Simulation summary

r2SCAN run on InAl3As4 (P3m1), neutral Al vacancy (site 3 of 3), 32-atom cell (remark: doubtful: the moment doesn't fit the electron count, so bands are partly filled on this k-mesh) finished: calculated widest gap near the Fermi level = 0.950 eV, calculated gap between filled and empty levels = 0.000 eV
GW (G₀W₀@r2SCAN) run on rubidium hexatitanate (C2/m, No. 12), neutral O monovacancy (site 6 of 7), 42-atom supercell finished: calculated widest gap near the Fermi level = 2.345 eV, calculated gap between filled and empty levels = 2.106 eV
HSE06 run on Mg4Sn3Ge3O16 (P3m1), neutral O vacancy (next to 3 Ge and 1 Mg), 26-atom cell finished: calculated widest gap near the Fermi level = 3.334 eV, calculated gap between filled and empty levels = 3.334 eV
r2SCAN run on Na3Sr3La3O2F16 (P1, No. 1), intermediate defect pair finished: calculated widest gap near the Fermi level = 3.820 eV, calculated gap between filled and empty levels = 1.761 eV
vdW-DF3-opt1 run on ScInSe2 (R3m, No. 160), Sb replacing Se (site 1 of 2), site fraction 1/26 finished: calculated widest gap near the Fermi level = 0.217 eV, calculated gap between filled and empty levels = 0.000 eV
HSEsol run on Pb2CdSe2Te (P-3m1, No. 164) finished: calculated widest gap near the Fermi level = 0.888 eV, calculated gap between filled and empty levels = 0.888 eV
M08-HX run on tetragonal WO3 (P4/ncc), In substituting for W, 1 in 8 (remark: doubtful: a missing or small moment may come from starting with too little spin, or none) finished: calculated widest gap near the Fermi level = 2.411 eV, net spin moment of the cell = 0.000 μB, largest spin moment on one atom = 0.332 μB; vs measured: WO3 (P21/c): band gap = 2.7 eV (n-type)
B3PW91 run on BaRuSbO6 (P312, No. 149), neutral interstitial H, 27-atom supercell (remark: doubtful) finished: calculated widest gap near the Fermi level = 1.283 eV, calculated gap between filled and empty levels = 1.283 eV
TM run on Sr2CN2ClBr (Cm, No. 8), Ga replacing C, 25% Ga substitution finished: calculated widest gap near the Fermi level = 2.917 eV, calculated gap between filled and empty levels = 0.590 eV
HSE06 run on La3SbO7 (Cmcm, No. 63), neutral interstitial O, 44-atom supercell finished: calculated widest gap near the Fermi level = 4.632 eV, calculated gap between filled and empty levels = 4.632 eV
HISS run on Ca2ZrSnN4 (P2/m, No. 10), neutral Ca monovacancy (site 1 of 2), 32-atom supercell finished: calculated widest gap near the Fermi level = 1.397 eV, calculated gap between filled and empty levels = 0.754 eV, net spin moment of the cell = 2 μB, largest spin moment on one atom = 0.446 μB
r2SCAN run on lutetium pyrosilicate (P2_1/m, No. 11), neutral O monovacancy (site 3 of 5), 44-atom supercell finished: calculated widest gap near the Fermi level = 4.769 eV, calculated gap between filled and empty levels = 4.769 eV; vs measured: undoped Lu2Si2O7 (C2/m): optical gap = 7.15 eV (10 K, exciton peak in synchrotron VUV luminescence excitation)